First-principles data

We ran GGA-PBE on the gallium aluminum arsenide Ga$_2$Al$_5$As$_7$ (space group C2) (-3% biaxial strain in the (100) plane) and found that its hole eff. mass (directional harmonic avg.) is 0.206 mₑ. When the aluminum nitride AlN (space group Fm$\bar{3}$m) (-1% uniaxial strain along [111]) is calculated with SevenNet-l3i5 (machine-learned potential) (remark: without LO-TO splitting), the maximum zone-center phonon frequency (no LO-TO splitting) is 393 cm⁻¹. Experiment gives AlN (F-43m) a highest zone-centre phonon of 646 cm⁻¹ (film, infrared spectroscopic ellipsometry). We ran GGA-PBE on MoSi$_2$C$_3$ (space group Imm2) (-0.75% uniaxial strain along [100]) and found that its unit-cell edge length a is 3.030 Å, its lattice parameter b is 9.661 Å, its c lattice constant is 4.642 Å, its mass density is 4.598 g/cm^3, its mean nearest-neighbour (NN) spacing is 1.912 Å and its minimum first-shell distance around Si is 1.883 Å. When NiCO$_3$ (space group R$\bar{3}$c) is calculated with RPBE+U (remark: not the ground state), the net magnetic moment μ is 0.40 μB/atom.